DFT results

Crystal, Symmetry, Case, Method, Remark, Result, experiment
Al4As3Ga2P3, "P-4m2, No. 115", -, DFT (LDA), -, effective mass of electrons 0.33 m_0, -
ClGeH3, "Cmc21, No. 36", at p = 6 GPa, rev-vdW-DF2, -, volume 12 Å^3/atom, -
LiPbBr3, P21/m, -, DFT-PBEsol, -, volume 32 Å^3/atom, -
Ag3Bi6Ni2Pt, "R-3, No. 148", ε_biax = +1% in the (0001) plane, DFT-HSE06, -, electronic DOS in a window of about ±0.4 eV centered on the Fermi energy 0.314 states/eV per atom; elastic strain energy 1.730 meV/atom; mean in-plane stress σ_∥ (positive = tensile) 1.111 GPa, -
Bi3Br2ISr6, "C2/m, No. 12", ε_biax = +3% in the (001) plane, DFT-HSE06, -, computed bandgap energy 1.4 eV, -
InSiTe3, "R-3, No. 148", -, DD-r2SCANH, -, computed bandgap energy 1.4 eV, -
MoRhRuW, "Pmmm, No. 47", -, DFT-PBEsol, -, volume 14 Å^3/atom, -
MgO2Zn, "P4/mmm, No. 123", -, rigid-ion Morse (force field), -, volume 9 Å^3/atom, -
HgPbSTe, "Pmm2, No. 25", -, DFT (LDA), without LO-TO splitting, highest optical phonon frequency at Γ 224 cm^-1, -
KMgSb, "P63/mmc, No. 194", -, DFT-PBEsol, -, E_f -0.5 eV/atom, -
HRhS2, "Pmn21, No. 31", -, BEEF-vdW, -, effective mass of electrons 0.32 m_0, -
Sr2Ga2Al2Te5S3, P1, -, DFT-r2SCAN, -, volumetric mass density 4.316 g cm⁻³; average nearest-neighbor distance 2.523 angstrom; lattice parameter a 6.401 angstrom; b-axis lattice constant 7.940 angstrom; lattice parameter c 8.350 angstrom; mean Te–neighbor distance (2 nearest neighbors) 2.623 angstrom, -
A15 SnV3, -, ε_biax = +1% in the (001) plane, r2SCAN+SOC, -, volume 15 Å^3/atom, unstrained SnV3 (Pm-3n): volume = 15.35 Å³/atom (diffraction)
Ge2MoSiTi3W2, "Amm2, No. 38", -, MACE-MPA-0 (machine-learned potential), -, K_0 197 GPa, -
AgAlSe2, "P-4m2, No. 115", ε_biax = +1.2% in the (001) plane, PBEsol+D3(BJ), -, elastic strain energy 1.082 meV/atom; mean in-plane stress σ_∥ (positive = tensile) 0.665 GPa, -
HgMg3Mn2S6, "P3m1, No. 156", -, PET-OMat-S (machine-learned potential), not the ground state, wavenumber of the lowest-lying optical phonon at the Brillouin zone centre (negative if imaginary) 25.89 cm^-1, -
Ti2RuAl3, P3m1, -, DFT-PBEsol, doubtful: the cell is unstable against strain in DFT, C11 102.2 GPa; C12 174.9 GPa; C13 70.30 GPa; C33 247.4 GPa; C44 25.86 GPa, -
Cu2GaLaTi, "I-4m2, No. 119", -, DFT (LDA), -, electronic DOS in a window of about ±0.2 eV centered on the Fermi energy 0.873 states/eV per atom, -
Cd2Te5Zn3, "I-4m2, No. 119", -, DFT-PBEsol, doubtful, static dielectric constant 12, -
Ba2Ca2Ag4AsP3, Cm, -, DFT-PBEsol, -, K_0 62 GPa, -
FeLiO6Zr2, "R3, No. 146", -, DFT-PBEsol, -, volume 11 Å^3/atom, -
CuMgScZn, "F-43m, No. 216", -, SevenNet-l3i5 (machine-learned potential), -, Hill shear modulus 29.35 GPa; Hill-averaged Young's modulus 78.58 GPa; C11 107.6 GPa; C12 67.82 GPa; C44 38.11 GPa; Poisson's ratio (Voigt–Reuss–Hill average) 0.339, -
O3ScY, "P21/m, No. 11", -, DFT-HSE06, -, "computed direct gap E_g,dir 5.726 eV", -
B3V, "R-3m, No. 166", at the lattice parameters of WB3, DFT-r2SCAN, -, average nearest-neighbor distance 1.874 angstrom; mean distance between the vanadium site and the 12 closest atoms 2.333 angstrom, -
Al4As7NSb4, "R3m, No. 160", -, DFT-r2SCAN, -, electronic DOS in a window of about ±0.4 eV centered on the Fermi energy 0.327 states/eV per atom, -
CuHg3, "I4/mmm, No. 139", -, PET-MAD-S 1.6 (machine-learned potential), -, E_f 0.3 eV/atom, -
NaHgInBr6, P312, -, DFT-r2SCAN, -, volumetric mass density 4.851 g cm⁻³; average nearest-neighbor distance 2.749 angstrom; lattice parameter a 7.014 angstrom; lattice parameter c 6.571 angstrom; mean distance between the sodium site and the 6 closest atoms 3.020 angstrom, -
IMgSbSe2, "C2/m, No. 12", uniaxial strain ∥ [100]: -1.6%, DFT-r2SCAN, -, volume 28 Å^3/atom, -
HfZrMo2Ge2, I4mm, -, DFT (LDA), -, volume 17 Å^3/atom, -
O2PbS2SrZn2, "P3m1, No. 156", -, r2SCAN+rVV10, -, E_f -1.6 eV/atom, -
AsGeRu2Y, "I4mm, No. 107", -, r2SCAN+SOC, -, electronic DOS in a window of about ±0.2 eV centered on the Fermi energy 0.344 states/eV per atom, -
Al5Mo, "P-62m, No. 189", -, DFT-PBEsol, -, wavenumber of the lowest-lying optical phonon at the Brillouin zone centre (negative if imaginary) 162.5 cm^-1; phonon-limited in-plane resistivity ρ_ab at 300 K 38.68 uOhm cm; c-axis ρ_e-ph at 300 K 22.23 uOhm cm; electron mean free path at 300 K 4.588 nm, -